Calculated properties

rhombohedral C4 Mg1 Si4 (space group R-3m, #166)
functional: an optimally tuned hybrid
computed band gap: 2.52 eV

Rb6TlMnO6 (space group P21)
functional: r2SCAN+U
crystallographic density Dx: 4.76 g/cc

monoclinic Al6 O12 Te1 (space group C2/m, #12), (201) slab
functional: r2SCAN
surface energy: 1.19 J/m2

tetragonal Bi2 La2 O7 Sc2 Sr3 (space group I4/mmm, #139)
functional: r2SCAN, for the best-conducting or the mean polarisation
lowest plasmon energy ħω_p (highest-conductivity or averaged polarization): 1.96 eV

orthorhombic Pd1 Pt2 S3 (space group Pmmm, #47)
functional: HSE06
computed band gap: 1.21 eV

BiVO3 (space group P21/c)
functional: r2SCAN+U
crystallographic density Dx: 8.51 g/cc
decomposition energy ΔEd (compound minus competing phases): 57 meV/atom

orthorhombic Bi1 Cs3 Sb1 Y1 (space group Pccm, #49)
functional: r2SCAN
enthalpy of formation: -0.78 eV/atom

monoclinic Ga3 Rb1 S5 (space group P2_1/c, #14)
functional: r2SCAN+rVV10
crystallographic density Dx: 3.35 g/cc
decomposition energy ΔEd (compound minus competing phases): -12 meV/atom
cohesive energy per atom: 3.84 eV/atom

ScRhSe (space group F-43m)
functional: r2SCAN
modulus of elasticity in shear: 39 GPa
elastic modulus: 107 GPa

Cs4CoTiO6 (space group C2/m), temperature: 300
functional: Boltzmann equation in r2SCAN+U
remark: without scattering by spins
average lattice thermal conductivity at 300 K (r2SCAN+U): 0.90 W m-1 K-1
r2SCAN+U BTE phonon thermal conductivity κph in the direction of poorest heat conduction at 300 K: 0.61 W m-1 K-1
ratio of κph along the most conductive direction to that along the least conductive (300 K, Boltzmann equation, r²SCAN+U): 2.32

Bi12PtIr15Sb5S15 (space group R3)
functional: r2SCAN+rVV10
bulk elastic modulus: 143 GPa

hexagonal Ba3 Hf2 S9 Ti1 (space group P6_3/mmc, #194), (10-11) slab
functional: r2SCAN
surface energy: 0.56 J/m2

CuBTe2 (space group I-42d)
functional: HSE06+D3
net spin moment: 0.00 μB/atom

monoclinic BaZnF4 (barium zinc fluoride) (space group P2_1/c, #14), (001) slab
functional: r2SCAN
surface energy: 0.51 J/m2

orthorhombic Ga2 Ge2 Ir2 Ru1 Zn1 (space group Pnn2, #34), temperature: 300
functional: Boltzmann equation in the hybrid HSE06
mean relative phonon linewidth at 300 K (HSE06): 2.3 %
proportion of lattice thermal conductivity due to interband phonon tunnelling at 300 K (Boltzmann transport, HSE06): 23.42 %

trigonal Al4 Ca3 Mg2 P2 Si4 (space group P-3m1, #164)
functional: r2SCAN
volume per atom: 21.2 Å^3/atom

LiLa3Y3Al3Se14 (space group P1)
functional: r2SCAN+rVV10
computed band gap: 2.40 eV

trigonal Al1 Ga2 N3 (space group P3m1, #156), temperature: 300
functional: Boltzmann equation in PET-MAD, on a structure that the potential relaxed and DFT didn't
fractional contribution of the wave-like channel to κph at T = 300 K from the BTE using a machine-learning potential (MLP): 0.52 %
4ph share of the total scattering rate of heat-carrying phonons at 300 K (phonon BTE with an ML potential): 2.8 %
phonon mean free path at which the normalized cumulative κL reaches 0.5 (BTE with an MLFF, T = 300 K): 226.2 nm
phonon thermal conductivity along a at 300 K from the BTE with MLIP force constants: 156.57 W m-1 K-1
lattice thermal conductivity along the b axis at 300 K from the Boltzmann transport equation with a machine-learning potential: 156.57 W m-1 K-1
phonon thermal conductivity along the c axis at 300 K from the BTE with an ML potential: 108.80 W m-1 K-1

orthorhombic O5 Pd2 Sr3 (space group Immm, #71)
functional: HSE06
computed lowest direct bandgap: 1.56 eV
computed Eg (with SOC): 1.47 eV

tetragonal Ga2 P1 Se1 (space group P4_2/m, #84)
functional: r2SCAN+rVV10
enthalpy of formation: -0.48 eV/atom

modified-fluorite ruthenium dioxide
functional: r2SCAN, harmonic
upper limit of the r2SCAN phonon spectrum: 638 1/cm
lowest cell-doubling phonon frequency (r2SCAN, negative if imaginary): 152 1/cm
upper-to-lower edge frequency ratio of the lowest phonon band gap (r2SCAN, 1 if no gap): 1.08
harmonic vibrational heat capacity per unit volume at 298 K calculated with r2SCAN: 3.07 MJ/(m³·K)

Mg3Bi2 (space group P42/nmc)
functional: r2SCAN
bulk elastic modulus: 35 GPa
experimental value: Mg3Bi2 (trigonal CaAl2Si2-type, P-3m1): bulk modulus 37 GPa (300 K, equation of state fit to powder XRD)

Ba6Gd2Te3O18 (space group I4/mmm)
functional: r2SCAN
enthalpy of formation: -2.60 eV/atom

claudetite (arsenic trioxide) (space group P2_1/c, #14)
functional: r2SCAN+rVV10
modulus of elasticity in shear: 16 GPa
elastic modulus: 38 GPa
experimental value: As2O3 (amorphous): shear modulus 4.5 GPa, Young's modulus 11.9 GPa

rhombohedral Ge1 O1 Tm1 (space group R-3m, #166), (01-12) slab
functional: r2SCAN
surface energy: 1.08 J/m2

monoclinic O5 Rb3 Re1 (space group P2_1/c, #14)
functional: r2SCAN0
computed band gap: 5.40 eV

Li3ScTi4Co2Ni3Ge5 (space group P1)
functional: Boltzmann transport with scattering in proportion to the density of states (r2SCAN's bands fitted to HSE06's, with spin-orbit coupling)
thermopower at 600 K for electron doping of 10²¹ cm⁻³ in the DOS scattering model: -71 uV/K
p-type Seebeck coefficient S (p = 10²¹ cm⁻³, T = 600 K, τ⁻¹ ∝ DOS): 105 uV/K

ThCr2Si2-type ScCo2Si2
functional: PBEsol
enthalpy of formation: -0.86 eV/atom

tetragonal Ba1 Cd1 Pd2 Sn1 (space group P4/nmm, #129)
functional: r2SCAN
enthalpy of formation: -0.57 eV/atom

2H-CuAlO2 (space group P63/mmc), temperature: 300
functional: r2SCAN
lattice thermal conductivity κL in the c direction at 300 K from the phonon BTE with the r2SCAN functional: 78.23 W m-1 K-1
experimental value: CuAlO2 (delafossite, R-3m): thermal conductivity 3.5 W/(m K) (298 K, bulk material)

K3VO4 (space group Pnma)
functional: r2SCAN+rVV10
enthalpy of formation: -2.40 eV/atom

tetragonal O2 S3 Th3 (space group I4/mmm, #139)
functional: r2SCAN, from the optical spectrum
ħω_p (Drude): 3.34 eV